Ti2CS MAX phase
functional: r2SCAN+D3
elastic constant C33: 391 GPa
elastic constant C44: 175 GPa
elastic constant C66: 129 GPa

NH4Cl phase III
functional: PBE+D3
elastic constant C33: 48.4 GPa
elastic constant C44: 14.4 GPa
elastic constant C66: 14.4 GPa

alpha-Zr
functional: PBE+D3
elastic constant C33: 174 GPa
elastic constant C44: 23.6 GPa
elastic constant C66: 43.4 GPa
observed: C33 = 164.9 GPa (α, single crystal), C44 = 32 GPa (hcp, single crystal, 298 K), C66 = 35.5 GPa (hexagonal, single crystal, 298 K)

hexagonal CdSe
functional: HSEsol
elastic constant C33: 87.7 GPa
elastic constant C44: 14.3 GPa
elastic constant C66: 16.2 GPa
observed: C33 = 83.6 GPa (hexagonal, single crystal, constant electric field), C44 = 13.17 GPa (hexagonal, single crystal, constant electric field), C66 = 14.5 GPa (wurtzite)

half-Heusler HfNiSn
functional: LAK
elastic constant C33: 245 GPa
elastic constant C44: 73.4 GPa
elastic constant C66: 73.4 GPa

bcc Fe (space group Im-3m, no. 229)
functional: revPBE
elastic constant C33: 260 GPa
elastic constant C44: 90.2 GPa
elastic constant C66: 90.2 GPa
observed: C44 = 116.4 GPa (α, single crystal)

Ti2SnC MAX phase
functional: optB86b-vdW
elastic constant C33: 273 GPa
elastic constant C44: 102 GPa
elastic constant C66: 93.0 GPa

Ti3GeC2 (space group P63/mmc)
functional: PBE+D3
elastic constant C33: 354 GPa
elastic constant C44: 150 GPa
elastic constant C66: 141 GPa

zinc-blende BeTe
functional: LAK
elastic constant C33: 101 GPa
elastic constant C44: 53.0 GPa
elastic constant C66: 53.0 GPa

rutile ZnF2
functional: rev-vdW-DF2
elastic constant C33: 188 GPa
elastic constant C44: 33.7 GPa
elastic constant C66: 78.6 GPa
observed: C33 = 192.2 GPa, C44 = 39.5 GPa, C66 = 80.7 GPa

hexagonal Cs2W3O9(TeO3) (space group P6_3, no. 173)
functional: BEEF-vdW
elastic constant C33: 35.9 GPa
elastic constant C44: 16.8 GPa
elastic constant C66: 34.8 GPa

2H-MoSe2 (space group P6_3/mmc, no. 194)
functional: vdW-DF2
elastic constant C33: 36.1 GPa
elastic constant C44: 6.8 GPa
elastic constant C66: 47.8 GPa
observed: C33 = 54.9 GPa (femtosecond pump-probe), C44 = 18.8 GPa (single crystal, micro-Brillouin light scattering), C66 = 71 GPa (single crystal, micro-Brillouin light scattering)

rhombohedral KAl3(SO4)2(OH)6 (space group R-3m, no. 166)
functional: HSE06+D3
elastic constant C33: 78.5 GPa
elastic constant C44: 50.3 GPa
elastic constant C66: 75.3 GPa

half-Heusler ZrNiSn (space group F-43m)
functional: GGA-PBE
elastic constant C33: 233 GPa
elastic constant C44: 67.1 GPa
elastic constant C66: 67.1 GPa

NaCl-type KI
functional: HSEsol
elastic constant C33: 29.6 GPa
elastic constant C44: 3.7 GPa
elastic constant C66: 3.7 GPa
observed: C44 = 3.64 GPa (ultrasonic pulse technique)

alpha-SnSe
functional: HSE06+D3
elastic constant C33: 50.4 GPa
elastic constant C44: 49.8 GPa
elastic constant C66: 27.7 GPa